Within Ziman's formula (on r²SCAN's electron-phonon coupling, with PBEsol's spin-orbit correction), TaMo₂ intermetallic in P4/mmm is found to have a d ln ρe-ph/dT at T = 300 K (r2SCAN, SOC-corrected where applicable) of 0.378 % per K.
Within r²SCAN+U, La₂NiTiO₆ (lanthanum nickel titanium oxide) in P2₁/m is found to have an E_form of -3.2 eV per atom.
KPrS₂ (potassium praseodymium sulfide) in R3̄m was studied in r²SCAN+rVV10, where its calculated density equals 3.63 g/cm^3 and its decomposition energy ΔEd (compound minus competing phases) equals -155 meV atom⁻¹.
Li₂CuAlP₂ (lithium copper aluminum phosphide) in P4̄m2 (temperature: 300) was studied in Boltzmann equation in PET-MAD, on a structure that the potential relaxed and DFT didn't, where its proportion of lattice thermal conductivity due to interband phonon tunnelling at 300 K (Boltzmann transport, machine-learned interatomic potential) equals 5.63 %, its Γ_4ph/Γ_total of heat-carrying modes (300 K, BTE, ML potential) equals 9.0 %, its Λ at κ_cum/κL = 0.5 (MLP-based phonon BTE, 300 K) equals 41.1 nm, its κph(300 K) along a from Boltzmann transport with a machine-learned force field equals 3.98 W m-1 K-1, its bb component of the lattice thermal conductivity tensor at 300 K (BTE with MLIP force constants) equals 3.98 W m-1 K-1 and its κL along c at 300 K (MLIP-BTE) equals 2.86 W m-1 K-1.
Within r²SCAN+rVV10, the (001) surface of Y2HfS5 in Pnma is found to have a surface energy of 0.7 J/m2.
Within Meep, on r²SCAN+U with the gap of HSE06, RhIrWO₆ (rhodium iridium tungsten oxide) in P321 is found to have a wire-grid polarizer extinction ratio at 365 nm of 31.8 dB and a transmission of the wire grid at 365 nm of 64 %.
Within an independent-particle absorption spectrum (r²SCAN, shifted to HSE06's gap), Ti₇Be₄PbSr₆BaO₂₆ in Cm (gap: HSE06, wavelength: 589, thickness: 500) is found to have a theoretical energy of the absorption threshold above the fundamental gap of 0.66 eV, a real refractive index (589 nm) of 2.25 and a Δn(589 nm) of 0.040.
Within r²SCAN+rVV10, Cu₇Li₂₂Ge₇Te₄ in R3m is found to have a magnetic moment per atom of 0.0 Bohr magnetons per atom.
LaMgPt intermetallic in P6̄2m was studied in DFT-r2SCAN, where its magnetic moment per atom equals 0.0 Bohr magnetons per atom.
Within DFT-r2SCAN, Cu4Mn13Al11Te32 in P-4 (remark: the magnetic order is undecided) is found to have a magnetic moment per atom of 0.1 Bohr magnetons per atom.
Mo₂CCl₂ in P3̄m1 was studied in HSE06+D3, where its volume per atom equals 16 Å³/atom.
Within AMSET without the carriers' screening of phonons (r²SCAN's bands fitted to HSE06's, with spin-orbit coupling), AlAg₂BSe₄ in I4̄ is found to have an electron mobility at 600 K (AMSET) of 133 cm²/Vs, an AMSET-calculated power factor (PF) at 600 K, maximised over electron concentration of 5.0 μW/(cm K²), a Seebeck coefficient calculated with AMSET at 600 K and an electron concentration of 10¹⁹ cm⁻³ of -175 μV K⁻¹, a zT_max (n-type, 600 K, assumed κ_lat) of 0.25, an AMSET electron mobility along the second-best axis at 600 K of 127 cm²/Vs and an electron POP scattering rate at 600 K (undoped crystal) of 65.1 per ps.
Within r²SCAN, without spin-orbit coupling, over all directions, GeMoN₄ in R3m is found to have an electron effective mass of 0.90 m₀.
Within DFT-r2SCAN, Hf2TeSe3 in Pm is found to have an E_form of -1.4 eV per atom.
Within Boltzmann equation in the hybrid HSE06, cubic zinc sulphide (temperature: 300) is found to have a directionally averaged HSE06 κL at 300 K of 35.4 W m-1 K-1, a lattice thermal conductivity along the least conductive direction at 300 K (BTE, HSE06) of 35.37 W m-1 K-1, a κL,max/κL,min at 300 K (HSE06, BTE) of 1.00, an average fractional linewidth Γ/ω at T = 300 K from the HSE06 phonon BTE of 1.93 % and a κC/(κP + κC) at 300 K (phonon BTE, HSE06) of 1.00 %. When it is measured, the thermal conductivity is 27 W/(m K) (300 K).
Within Boltzmann equation in r²SCAN+U, Ca₃YbVO₅ (calcium ytterbium vanadium oxide) in Cm (temperature: 300) (remark: without scattering by spins) is found to have a κl,avg (300 K, phonon BTE, r2SCAN+U) of 9.84 W m-1 K-1, a κ_lat along the lowest-conductivity axis (T = 300 K, BTE, r²SCAN+U) of 9.31 W m-1 K-1 and a κ_lat anisotropy ratio (max/min) at 300 K from BTE calculations using r2SCAN with a Hubbard U correction of 1.10.